DFT results

## Y3Pt in Pnma
DFT (PBEsol) results
bulk modulus K: 60 GPa

## K2PdF5 in P4/mmm
r2SCAN+rVV10 results
bulk modulus K: 29 GPa

## Cr2F5 in C2/c
r2SCAN+rVV10 results
bulk modulus K: 54 GPa

## ThCu4Zn2 in I4/mmm
DFT (r2SCAN) results
bulk modulus K: 121 GPa

## CrP3O9 in P-6c2
r2SCAN+U results
bulk modulus K: 61 GPa

## Cs2MnF5 in P4/mmm
r2SCAN+U results
bulk modulus K: 23 GPa

## Mn5Si3-type Zr5Si3 in P63/mcm
DFT (LDA) results
bulk modulus K: 142 GPa

## BiNi2SbO6 in P-1
r2SCAN+U+rVV10 results
bulk modulus K: 144 GPa

## ZrPdAs in Pmmn
DFT (r2SCAN) results
bulk modulus K: 156 GPa

## KCd4Ga5S12 in P1
r2SCAN+rVV10 results
bulk modulus K: 39 GPa

## pyrochlore Bi2Os2O7
DFT (PBEsol) results
bulk modulus K: 198 GPa

## Ti5O8 in P1
DFT (r2SCAN) results
bulk modulus K: 213 GPa

## Fe2Ga3 in P-3m1
DFT (r2SCAN) results
bulk modulus K: 108 GPa

## Hf3Cu4Si4 in Immm
DFT (r2SCAN) results
bulk modulus K: 164 GPa

## CH2 in Pnma
r2SCAN+rVV10 results
bulk modulus K: 29 GPa

## LuVO4 in Cmcm
DFT (r2SCAN) results
bulk modulus K: 81 GPa
experiment: LuVO4 (I41/amd): bulk modulus 147 GPa (powder, high-pressure X-ray diffraction in methanol-ethanol)

## SrGaGeH in P3m1
DFT (r2SCAN) results
bulk modulus K: 53 GPa

## ThTi2O6 in C2/m
DFT (r2SCAN) results
bulk modulus K: 161 GPa

## Na4SnSe4 in P-421c
DFT (r2SCAN) results
bulk modulus K: 22 GPa

## Hf2Nb2C3 in C2/m
DFT (PBEsol) results
bulk modulus K: 221 GPa

## half-Heusler MgCuSb
DFT (r2SCAN) results
bulk modulus K: 75 GPa

## CaAgZn in C2/m
r2SCAN+rVV10 results
bulk modulus K: 56 GPa

## La4SbTe7 in P-4m2
DFT (r2SCAN) results
bulk modulus K: 57 GPa

## Cu2VO3(AsO4) in P-1
r2SCAN+U+rVV10 results
bulk modulus K: 60 GPa

## Sc5ZrCu4 in P4mm
DFT (r2SCAN) results
bulk modulus K: 87 GPa

## Ag2SiS3 in P21/c
r2SCAN+rVV10 results
bulk modulus K: 47 GPa

## GeSiTe3 in P21/c
r2SCAN+rVV10 results
bulk modulus K: 17 GPa

## MnFeSiO5 in Pnnm
r2SCAN+U results
bulk modulus K: 119 GPa

## Ca3SnTe4 in R-3m
DFT (r2SCAN) results
bulk modulus K: 41 GPa

## In5As3S3 in Pmm2
DFT (r2SCAN) results
bulk modulus K: 35 GPa

## InF3 in R-3c
DFT (r2SCAN) results
bulk modulus K: 20 GPa

## Pt15CdSi8 in I-4m2
DFT (r2SCAN) results
bulk modulus K: 212 GPa